Compound, Symmetry, Case, Functional, Remark, Result, experimental value
Al3 As1 Ga1 P3, "R3m, rhombohedral", "uniaxially strained by +3% along [0001], zero transverse strain", DFT-PBEsol, -, electron effective mass m* 0.33 mₑ, -
HfSnSi2O8, I-4m2, -1% uniaxial strain along [001], HSE06@PBE, -, theoretical minimum vertical band gap 4.830 eV, -
InSe (indium(II) selenide), -, "2D sheet, uniaxially strained in-plane by -1.2%, normal to a shortest lattice vector", DFT-PBE, -, electron effective mass m* 0.18 mₑ, -
In3 N4 Sc1, "Pm-3m, cubic", uniaxial [111] strain of -2.4%, PET-MAD-S 1.6 (machine-learned potential), -, lowest zone-centre optic mode frequency (negative when imaginary) 129.6 1/cm, -
Dy6 Ni1 Se14 Si2, "P3, trigonal", -, DFT-PBE, -, volume 23.9 Å³ per atom, -
Mo2 N3 W1, "P6_3/mmc, hexagonal", biaxially strained by -2.4% in the (0001) plane, DFT-PBEsol, -, strain component in the direction normal to (0001) 1.463 %, -
LaRh2As2, P4/nmm, +1.5% biaxial strain in the (001) plane, DFT-r2SCAN, -, volume 18.8 Å³ per atom, -
Ag2S (silver(I) sulfide), "Pn-3m, cubic", -, DFT-PBEsol, -, compression modulus 55 GPa, -
Ba1 O6 Sr1 Ti1 Zr1, "P4/nmm, tetragonal", -, MACE-MPA-0 (machine-learned potential), -, highest zone-center phonon frequency of the computed cell 779.0 1/cm; ΔE vs. F-43m order -4.253 meV/atom, -
Nb1 O8 Ti1 V2, "Cmmm, orthorhombic", -, DFT-PBEsol, -, E_f -2.66 eV atom⁻¹, -
Fe1 Mg1 Pd1, "Imma, orthorhombic", -, PET-OMat-S (machine-learned potential), -, E_f -0.18 eV atom⁻¹, -
Cd1 Mg1 O4 Zn2, "Pm, monoclinic", "biaxially strained by +3% in the (100) plane, cell otherwise fixed", PET-OMat-S (machine-learned potential), -, E(ε) − E(0) 16.98 meV/atom; mean in-plane stress (negative in compression) 6.368 GPa, -
CdZn3S3Se, P3m1, -, PET-MAD-S 1.6+D3(BJ) (machine-learned potential), -, single-crystal elastic constant C44 21.09 GPa; Poisson's ratio (Hill) 0.331; polycrystalline P-wave velocity 4.707 km s⁻¹; polycrystalline transverse sound velocity 2.368 km s⁻¹; Debye temperature Θ_D from the average sound velocity 284.9 K, -
NbP (niobium monophosphide), "I4_1md, tetragonal", biaxially strained by +3% in the (110) plane, DFT-PBEsol, -, E(ε) − E(0) 36.98 meV/atom; mean in-plane stress (negative in compression) 11.86 GPa, -
S4 Ta1 W1, "P-6m2, hexagonal", -, DFT-PBEsol, doubtful: it includes the strain energy of another functional's geometry, E_f -1.03 eV atom⁻¹, -
Mn2 Sb2 Sc1, "P-3m1, trigonal", biaxially strained by +1.2% in the (0001) plane, DFT-PBEsol, -, length of lattice vector a 4.311 Å; c-axis lattice parameter 6.617 Å; density ρ 6.210 g/cm^3; ⟨d_NN⟩ 2.661 Å; shortest Sc–X distance (X in the first shell) 2.952 Å; distance from scandium to the furthest atom in its first coordination sphere 2.952 Å, -
As1 N4 Si2 Tl1, "I-4, tetragonal", at a pressure of 4 GPa, DFT-PBEsol, -, length of lattice vector a 4.939 Å; c-axis lattice parameter 8.035 Å; density ρ 6.633 g/cm^3; ⟨d_NN⟩ 1.899 Å; mean Si-site bond distance (CN = 4) 1.733 Å, -
Cs1 F2 I1 Pb1, "Pmmm, orthorhombic", -, DFT-PBE, -, volume 32.4 Å³ per atom, -
In2Au2O3S3, C2, -, SevenNet-0 (machine-learned potential), -, lowest zone-centre optic mode frequency (negative when imaginary) 30.05 1/cm, -
Li4SnSiSb4, Amm2, -, DFT-PBE, -, theoretical bandgap energy 0.00 eV, -
HfTi2N3, P-3m1, -0.8% biaxial strain in the (11-20) plane, DFT-PBEsol, -, length of lattice vector a 3.046 Å; c-axis lattice parameter 7.357 Å; density ρ 8.828 g/cm^3; ⟨d_NN⟩ 2.125 Å; shortest Hf–X distance (X in the first shell) 2.185 Å; distance from hafnium to the furthest atom in its first coordination sphere 2.195 Å, -
Bi, C2/m, -, revPBE+D3(BJ), -, DOS within ~0.4 eV of E_F 0.543 states/eV per atom, -
W3CoB3, Cmcm, -, DFT-PBE, -, length of lattice vector a 3.186 Å; lattice parameter b 8.461 Å; c-axis lattice parameter 10.79 Å, "a = 3.173, b = 8.422, c = 10.728 Å (on the paper's own axes)"
hexagonal boron nitride, -, uniaxial [1-100] strain of +0.75%, GFN1-xTB (tight binding), doubtful, direction-averaged hole mass m_h (harmonic mean) 1.257 mₑ, -